LaAg2SnSi [I4mm] by r²SCAN → volume per atom 22.1 A^3/atom
BaAg2Sn2 [C2/m] by r²SCAN → volume per atom 27.0 A^3/atom [experiment: BaAg2Sn2 (I4/mmm): volume 26.26 Å³/atom (diffraction)]
vacancy-ordered double perovskite Cs2PdBr6 [Fm-3m] by r2SCAN+rVV10 → volume per atom 32.7 A^3/atom
ZnFeP2O7 [P21/c] by r2SCAN+U → volume per atom 11.2 A^3/atom
KLi2Ga2Ge2 [R-3m] by r²SCAN → volume per atom 20.6 A^3/atom
WRh2Pd [Pmmn] by r²SCAN → volume per atom 14.3 A^3/atom
MgPuF5 [C2/c] by r2SCAN+U → volume per atom 15.3 A^3/atom
TiWMnFe [F-43m] by r²SCAN → volume per atom 13.1 A^3/atom
CaGaSbO5 [C2/c] by r²SCAN → volume per atom 12.8 A^3/atom
CaPdAs [Pnma] by r²SCAN → volume per atom 19.7 A^3/atom
Sr6TeS4 [Cmcm] by r2SCAN+rVV10 → volume per atom 30.2 A^3/atom
C10H14F6N2O4V2 [P-1] by r2SCAN+rVV10 → volume per atom 9.2 A^3/atom [experiment: volume 9.55 Å³/atom (93 K, diffraction)]
Sc6CuP2 [P-62m] by r²SCAN → volume per atom 19.2 A^3/atom
LaMgRh [Pnma] by r²SCAN → volume per atom 22.6 A^3/atom [experiment: volume 22.64 Å³/atom (diffraction)]
Co5RhS8 [F-43m] by r²SCAN → volume per atom 15.1 A^3/atom
NbNiZn2 [I4/mmm] by r²SCAN → volume per atom 14.0 A^3/atom